Simulation summary

CuAlSiSe4 [I-4] by PET-MAD-S 1.6 (machine-learned potential) => elastic constant C44 39.49 GPa, Poisson's ratio (Hill) 0.256, polycrystalline longitudinal elastic wave velocity v_l 4.233 km s⁻¹, transverse acoustic velocity v_T in polycrystalline form 2.423 km s⁻¹, θ_D from elastic constants 280.5 K
WMo2S5Se [P3m1] by DFT-r2SCAN (remark: doubtful: it includes the strain energy of another functional's geometry) => ΔH_f -0.93 eV/atom
TiRhAs [F-43m], +2% uniaxial deformation along [111] by DFT-HSE06 => lattice parameter along the a axis 5.840 Å, calculated density 7.529 g cm⁻³, nearest-neighbor distance averaged over all atoms 2.520 Å, minimum first-shell distance around Ti 2.518 Å, distance from Ti to its farthest first-shell neighbor 2.562 Å, average strain perpendicular to the loading direction -0.577 %
KSe4S4 [I-4] by DFT-PBEsol (remark: doubtful: it relaxed to a cell whose proportions differ from the given one's by over 8%) => ΔH_f -0.08 eV/atom
VCuAl2 [P4/mmm] by DFT-r2SCAN => in-plane ρλ product 17.90 10⁻¹⁶ Ω m², ρλ product along [001] 14.62 10⁻¹⁶ Ω m²
ordered InP0.5As0.5 [P3m1], +2.4% (0001) biaxial strain by DFT-r2SCAN => frequency of the lowest Γ-point optical mode (negative values denote imaginary frequencies) 39.35 cm^-1
PbSb2O6-type manganese antimonate by DFT (LDA) => total magnetic moment per atom 0.55 Bohr magnetons per atom [observed: saturation moment per atom 0.5444 μB (powder, in a saturating field, 2.4 K, pulsed-field magnetisation up to 25 T)]
TlTeS [P1] by WC => V/N 28.3 Å^3/atom